DFT results

## CaMn2O4 [Pbcm]
B3LYP results
spin contribution to the Mn magnetic moment: 3.24 Bohr magnetons
experimental value: ordered moment = 3.6 μB (orthorhombic, for Mn, 4.2 K)

## TmZn [Pm-3m]
PBE+D3 results
second-order elastic constant C33: 102 GPa
second-order elastic constant C44: 52.7 GPa
second-order elastic constant C66: 52.7 GPa
experimental value: C44 = 52.2 GPa (300 K)

## pyrochlore La2Hf2O7 [Fd-3m]
HSE06 hybrid DFT results
remark: the highest polar mode's
TO phonon frequency at Γ: 499 1/cm

## kagome metal CsTi3Bi5
rVV10 results
net magnetic moment μ: 0.00 μB per atom

## Rb2Zn3(SeO3)4 [P21/c]
rev-vdW-DF2 results
atomic volume: 17.4 Å³ per atom
experimental value: volume = 17.32 Å³/atom (293 K, diffraction)

## trirutile cobalt antimonate
PBE+U results
spin contribution to the Co magnetic moment: 2.58 Bohr magnetons
experimental value: ordered moment = 3.3 μB (for Co, give or take 0.2, extrapolated to 0 K, by neutron diffraction)

## PrNi [Cmcm]
revPBE results
lattice constant a: 3.924 angstrom
b-axis lattice constant: 10.873 angstrom
lattice parameter c: 4.358 angstrom
experimental value: a = 3.831, b = 10.543, c = 4.369 Å (diffraction, on the paper's own axes)

## Li3NiCoMnO6 [C2]
BLYP results
spin contribution to the Ni magnetic moment: 1.45 Bohr magnetons
spin contribution to the Mn magnetic moment: 2.44 Bohr magnetons

## defect chalcopyrite mercury gallium selenide [I-4]
vdW-DF3-opt2 results
lattice constant a: 5.762 angstrom
lattice parameter c: 10.890 angstrom
experimental value: a = 5.715, c = 10.78 Å (defect chalcopyrite, 298 K)

## monoclinic double perovskite Sr2InNbO6
B3LYP results
static dielectric constant ε_0: 28.0
experimental value: Sr2InNbO6 (phase not stated): static permittivity = 26 (ceramic, microwave frequency)

## Ag2MoI4O14 [C2/c]
r2SCANh results
calculated smallest direct gap: 3.17 eV

## LiSAF (LiSAF)
B3LYP results
bulk modulus K: 61 GPa

## hexagonal indium nitride
PET-OMat (a learned potential that was trained on PBE), at its own relaxed structure and not DFT's results
E_f: 0.09 eV/atom
experimental value: formation enthalpy = -4.8 kcal/mol, or -0.104 eV/atom (298 K)

## Sr2CdGe2OS6 [P-421m], on the r2SCAN structure
DD-RSH-CAM with spin-orbit coupling results
calculated bandgap energy: 4.49 eV
experimental value: band gap = 2.95 eV (tetragonal)

## rock-salt rubidium iodide [Fm-3m]
r2SCAN meta-GGA results
bulk modulus K: 11 GPa
experimental value: bulk modulus = 10.6 GPa (rocksalt, 293 K)

## scheelite-type barium tungstate
PBE0 results
E_f: -2.70 eV/atom
experimental value: formation enthalpy = -407.7 kcal/mol (298 K)